Calculated properties

With r2SCAN meta-GGA, we obtain for CoTiGe (space group Pnma, No. 62) an energy of formation of -0.6 eV/atom. Calculations on the (10-11) surface of NaBaP (space group P-62m) with r2SCAN+rVV10 (remark: may be polar) yield a surface energy of 0.7 J/m2. With r2SCAN+rVV10, we obtain for PtPd2Ac2Ra (space group Cmcm, No. 63) a density of 10.37 g/cm³, an energy above competing phases of 10 meV/atom, a cohesive energy of 4.89 eV/atom and a states at Fermi level of 0.51 per eV per atom. With r2SCAN meta-GGA, we obtain for Pd2ScSi2 (space group I4/mmm, No. 139) a net moment of 0.0 μB/atom. Calculations on HfO2: polar orthorhombic HfO2 with 1 C and 1 La added, and 1 Hf and 2 O removed, in charge state +1, structure 60c194 with PBEsol yield an energy from the start of 0.47 eV. With r2SCAN+rVV10, we obtain for a (001)-oriented surface of Ba2SbH (space group P4/nmm, No. 129) an ionization energy of 2.6 eV. Calculations on SrSm2S2F4 (space group P-4m2) with r2SCAN meta-GGA yield a volume of 17 Å³/atom. With G₀W₀@r2SCAN, we obtain for anatase TiO2 a calculated band gap by G0W0 of 3.73 eV. Measurements on TiO2 (I41/amd) find a band gap of 3.14 eV (anatase, powder, single-beam photoacoustic spectroscopy). Calculations on the (10-10) surface of CsCdBr3 (space group P63/mmc) with HSE06, with the vacuum from r2SCAN+rVV10 yield an ionisation energy by HSE06 of 6.44 eV and an electron affinity by HSE06 at the most stable face of 2.28 eV. With r2SCAN meta-GGA, we obtain for PtCaSi3 (space group I4mm, No. 107) a density of 6.03 g/cm³, a cohesive energy of 5.04 eV/atom and a states at Fermi level of 0.27 per eV per atom. Calculations on τ-AlMn with r2SCAN meta-GGA yield a density of 4.90 g/cm³, an energy above competing phases of -66 meV/atom, a cohesive energy of 3.73 eV/atom and a states at Fermi level of 0.36 per eV per atom. In the lab, AlMn (τ (L1_0), P4/mmm) shows a density of 5.2 g/cm³. Calculations on a (201)-oriented surface of InNi2Th2 (space group P4/mbm, No. 127) with RPBE yield an adsorption energy of N by RPBE of -1.42 eV. With r2SCAN+rVV10, we obtain for SnMg2Se4 (space group I-4, No. 82) a volume of 28 Å³/atom. With r2SCAN+rVV10, we obtain for BSe (space group P63mc, No. 186) a barrier to sliding of 1.04 meV/Å² and a barrier to sliding, at the harder gap if there are two of 1.04 meV/Å². With PBEsol rigid separation, we obtain for TiC on 2.1 nm HfO2 and 0.5 nm SiO2, cap plane with 2 Zr, oxygen plane with 3 vacant, contact plane with 4 vacant, second plane with 2 N and 1 O a work of separation of 9.51 J/m². With r2SCAN+rVV10, we obtain for NbInMg2O6 (space group R3, No. 146) a density of 5.23 g/cm³ and a cohesive energy of 5.73 eV/atom. Calculations on Ni6BC (space group Pmn21) with r2SCAN meta-GGA yield an energy of formation of -0.1 eV/atom. Calculations on ScLaSe3 (space group Pnma, No. 62) (no spin) with r2SCAN+rVV10 yield a volume of 26 Å³/atom. Calculations on CdPb2F6 (space group C2/c, No. 15) (element: F, temperature: 800, vacancies: 0) with PET-MAD corrected by r2SCAN, by classical dynamics yield a log10 of F's tracer diffusion coefficient (or its upper limit) at 800 K in the perfect crystal, in dynamics under a potential corrected by DFT of -4.97 cm²/s, a log ionic conductivity of F (or its upper limit) at 800 K in the perfect crystal of 0.24 log₁₀ of S/cm and an activation energy of F's diffusion in the perfect crystal, in dynamics under a potential corrected by DFT of 0.29 eV. With r2SCAN meta-GGA, we obtain for a (001)-oriented surface of HfPoSe (space group Pnma, No. 62) a work function of 4.6 eV. Calculations on NiAcGe2 (space group I41/amd, No. 141) with r2SCAN meta-GGA yield a volume of 21 Å³/atom. With r2SCAN meta-GGA, we obtain for V4Ba7O17 (space group R-3m, No. 166) a volume of 18 Å³/atom. With r2SCAN meta-GGA, we obtain for CsCl-type MgNd a density of 4.74 g/cm³, an energy above competing phases of -19 meV/atom and a states at Fermi level of 1.08 per eV per atom. Calculations on hydrogen dissolved in Mo alloyed with 10 ppm Ti at 85 °C with PBE with harmonic transition-state theory and trapping yield a log10 of the permeability in mol/(m s Pa^½) of -17.67. Calculations on Nd2O2(CN2) (space group P-3m1) with r2SCAN meta-GGA (remark: 4f moments left out) yield a net moment of 0.0 μB/atom. With r2SCAN meta-GGA, we obtain for the neutral oxygen vacancy (V_O) in wolframite-type TaGaO4 a change of the net moment by a vacancy of 0.00 μB. Calculations on a (111)-oriented surface of MoHfGe (space group Pnma, No. 62) with r2SCAN meta-GGA yield a surface energy of 2.3 J/m2. With GGA-PBE, we obtain for the (001) surface of LaCe (space group P4/nmm) a work function of 2.9 eV. With r2SCAN+rVV10, we obtain for HfBa2Se4 (space group I4/mmm, No. 139) a volume of 31 Å³/atom. With r2SCAN+U, we obtain for ScNiF7 (space group P21, No. 4) a density of 3.80 g/cm³ and an energy above competing phases of 24 meV/atom. Calculations on rock-salt ZrN (space group Fm-3m, No. 225) with GGA-PBE yield a volume of 12 Å³/atom. When it is measured, the volume is 11.99 Å³/atom (diffraction). With r2SCAN+rVV10, we obtain for a neutral Se vacancy in stannite CuZn2GaSe4 (space group I-42m) (Se-rich) a defect formation energy of 3.4 eV.